crystal, symmetry, method, remark, bulk-to-shear modulus ratio, compressional wave velocity [km/s], S-wave velocity VS [km/s], average acoustic velocity [km/s], ΘD [K], amorphous limit of the lattice thermal conductivity [W/(m·K)], experiment
KHC3O2, P21/c, r2SCAN, -, 2.35, 4.23, 2.20, 2.47, 314, 0.88, -
PdRb2C2, P-3m1, r2SCAN, -, 2.42, 3.76, 1.94, 2.17, 217, 0.48, -
Zn2CuSr, R3m, r2SCAN, "metallic, and in good metals electrons carry most of the heat", 2.27, 3.91, 2.06, 2.31, 246, 0.58, -
AlMgLa2, Fm-3m, r2SCAN, "metallic, and in good metals electrons carry most of the heat", 1.60, 4.05, 2.36, 2.62, 253, 0.51, -
olivine Co2SiO4, -, r²SCAN+U, -, 2.39, 7.01, 3.63, 4.07, 551, 1.6, "longitudinal speed of sound = 7.004 km/s (olivine, single crystal, 298 K, Hill average of single-crystal constants, resonance), transverse speed of sound = 3.621 km/s (300 K, isotropic average from elastic moduli), mean speed of sound = 4.039 km/s (measured elastic constants), Debye temperature = 551 K (300 K, from elastic constants)"
Ti5GaSn2, I4/mcm, r2SCAN, "metallic, and in good metals electrons carry most of the heat", 1.88, 5.54, 3.09, 3.44, 392, 0.95, -
ZnI2O6, P2_1, r2SCAN, -, 1.86, 3.50, 1.96, 2.18, 264, 0.68, -
Ca6N3Br2Cl, P-3m1, r2SCAN, -, 1.51, 5.94, 3.52, 3.90, 429, 0.99, -
SnCu2LaN, Cmcm, r2SCAN, "metallic, and in good metals electrons carry most of the heat", 2.37, 4.54, 2.36, 2.64, 302, 0.76, -
AgInS2O8, C2/m, r2SCAN, -, 1.97, 4.12, 2.27, 2.53, 315, 0.85, -
Zr2Pd4Pt3, C2/m, r2SCAN, "metallic, and in good metals electrons carry most of the heat", 2.77, 4.67, 2.31, 2.59, 305, 0.81, -
CsUO11N3, R-3c, r2SCAN, -, 3.57, 2.03, 0.92, 1.03, 121, 0.33, -